With PBEsol, we obtain for HfGeSi (C2/c) a volume per atom of 16 Å³/atom. Calculations on tetragonal Nb1 O6 Sr2 Ti1 (#123) with MACE-MPA-0 (machine-learned potential) yield a C44 of 76.75 GPa. Calculations on La2PbSnO6 (R-3) with PBE yield a directionally averaged hole effective mass (harmonic mean) of 1.944 m_e, a shear modulus (VRH average) of 40.21 GPa, a VRH-averaged elastic modulus E of 104.2 GPa, a C11 of 182.0 GPa and a C12 of 90.84 GPa. With PBEsol, we obtain for hexagonal Al2 Mn6 Pt1 (#189) (at 5 GPa) (remark: doubtful) a volume per atom of 12 Å³/atom. With PBE, we obtain for cubic Li1 Ru2 Ta1 (#225) (on the lattice of LiWRu2) a mean NN distance of 2.615 Å and a mean Ta-site bond distance (CN = 8) of 2.615 Å. Calculations on MgTa2O6 (P42/mnm) (+1.2% uniaxial strain along [001]) with PBEsol yield a volume per atom of 11 Å³/atom. When unstrained MgTa2O6 (P42/mnm) is measured, the volume is 11.38 Å³/atom (diffraction). With LDA, we obtain for rhombohedral Al1 Ga1 In2 Sb4 (#160) a volume per atom of 31 Å³/atom. Calculations on hexagonal Na3Bi (#194) with PBE (remark: without LO-TO splitting) yield a top zone-centre optical mode of 194 1/cm.